## B2 ZrRu, at a pressure of 10 GPa
PET-OMAD-S (machine-learned potential) results
volume: 16 Å^3/atom
lab value: ZrRu (Pm-3m) at ambient pressure: volume 17.16 Å³/atom (diffraction)

## Hf3Sn3N8 (space group R3)
DFT (PBEsol) results
volume: 15 Å^3/atom

## SnGe7 (space group Pmm2), +1.6% biaxial strain in the (001) plane
GFN1-xTB (tight binding) results
volume: 26 Å^3/atom

## tellurium (Te) (space group Pm-3m)
DFT (r2SCAN) results
volume: 32 Å^3/atom
lab value: Te (P3121): volume 33.99 Å³/atom (diffraction)

## NaAg4Br5 (space group C2/m), (001) biaxial strain, ε = +2.4%
GFN1-xTB (tight binding) results
volume: 25 Å^3/atom

## fct iron platinum, (001) biaxial strain, ε = +0.8%
WC results
volume: 14 Å^3/atom
lab value: unstrained FePt (P4/mmm): volume 13.70 Å³/atom (diffraction)

## ordered HgSe0.5Te0.5 (space group P2)
DFT (PBEsol) results
volume: 28 Å^3/atom

## EuCa (space group P4/mmm)
DFT (r2SCAN) results
remark: not the ground state
volume: 43 Å^3/atom

## Mg3AsBi (space group Cmme)
DFT (PBE) results
volume: 27 Å^3/atom

## monoclinic barium bismuth oxide (space group C2/m), (100) biaxial strain, ε = +1%
DFT (PBE) results
volume: 17 Å^3/atom
lab value: unstrained BaBiO3 (C2/m): volume 16.42 Å³/atom (diffraction)

## KLaTi2O6 (space group P4/mmm), (100) biaxial strain, ε = +1.5%
DFT-LDA results
volume: 12 Å^3/atom

## MnNi2Sb (space group P4/mmm), P4/mmm order with 33% unlike pairs
DFT-LDA results
volume: 13 Å^3/atom
lab value: MnNi2Sb (Fm-3m): volume 13.50 Å³/atom (diffraction)

## K2S3 (space group Cmc21)
PBE+D4 results
volume: 27 Å^3/atom
lab value: volume 27.08 Å³/atom (diffraction)

## Ti2MoN3 (space group P-3m1), at a pressure of 5 GPa
SCAN results
volume: 10 Å^3/atom

## Ag8O3S (space group P-42m)
MACE-MPA-0 (machine-learned potential) results
remark: doubtful: it relaxed to a cell whose proportions differ from the given one's by over 8%
volume: 21 Å^3/atom

## Ta5NbN3 (space group Cm), (001) biaxial strain, ε = +2%
DFT (r2SCAN) results
volume: 14 Å^3/atom

## Pb3SnRu2O9 (space group P4/mmm), +2% biaxial strain in the (100) plane
DFT (PBEsol) results
volume: 13 Å^3/atom

## Mg3Cu5 (space group C222)
PET-MAD-S 1.6 (machine-learned potential) results
volume: 14 Å^3/atom

## ordered In0.25Ga0.75Se0.5S0.5 (space group P3m1), (0001) biaxial strain, ε = -0.75%
PBE+D3(BJ) results
volume: 24 Å^3/atom

## KCsClI (space group P4/mmm), at 1 GPa
DFT (PBEsol) results
volume: 42 Å^3/atom

## 4H-SiC (space group P63mc)
DFT (PBE) results
volume: 10 Å^3/atom
lab value: SiC (R3m): volume 10.36 Å³/atom (diffraction)

## Li2SrTaNbSe7 (space group Cmmm)
MACE-MPA-0 (machine-learned potential) results
volume: 23 Å^3/atom

## K4ZnPAs (space group R3m)
DFT-LDA results
volume: 32 Å^3/atom

## alpha-aluminium oxide (space group R-3c), at a pressure of 6 GPa
PET-OMat-S (machine-learned potential) results
volume: 9 Å^3/atom
lab value: Al2O3 (R-3c) at ambient pressure: volume 8.47 Å³/atom (300 K, diffraction)